{"compound": "karrooite (MgTi₂O₅)", "measured": "Young's modulus 241 GPa (polycrystal)", "method": "r²SCAN+rVV10", "shear modulus [GPa]": 79, "elastic modulus [GPa]": 208}
{"compound": "Fe₄Ni₅Zn", "space_group": "Pmmm", "method": "r2SCAN", "shear modulus [GPa]": 83, "elastic modulus [GPa]": 216}
{"compound": "Ir₃Si₂", "space_group": "P3̄m1", "measured": "Ir3Si2 (hexagonal, P63/mmc): density 15.22 g/cm³", "method": "LDA", "density [g/cm^3]": 15.24, "energy relative to the most stable decomposition products [meV per atom]": -50, "total DOS at the Fermi energy [per eV per atom]": 0.20}
{"compound": "AgCu7Ga8O16", "space_group": "C2/m", "method": "r²SCANh", "computed band gap [eV]": 2.08}
{"compound": "Si-III", "measured": "Si (Fd-3m): shear modulus 66.5 GPa; Si (phase not stated): Young's modulus 164 GPa (polycrystal, indentation modulus, as-grown fluidized-bed granules, nanoindentation)", "method": "r2SCAN", "shear modulus [GPa]": 74, "elastic modulus [GPa]": 175}
{"compound": "TiAs", "space_group": "P6₃/mmc", "method": "r2SCAN", "density [g/cm^3]": 5.90, "cohesive energy per atom [eV per atom]": 4.84, "total DOS at the Fermi energy [per eV per atom]": 0.468}
{"compound": "AgInSiSe4", "space_group": "I-4", "system": "As on Se's site", "method": "r²SCAN+rVV10, against HSE06's band edges", "energy separation between the deepest defect level and the nearest band edge [eV]": 1.10, "defect donor level below the conduction band edge [eV]": 2.16, "EA − EV of the dopant [eV]": 1.10}
{"compound": "Bi₄O₇", "space_group": "P1̄", "method": "r²SCAN for the defects, against the other code's G0W0 band edges", "p-type limit of EF − EV(G0W0) [eV]": 0.89}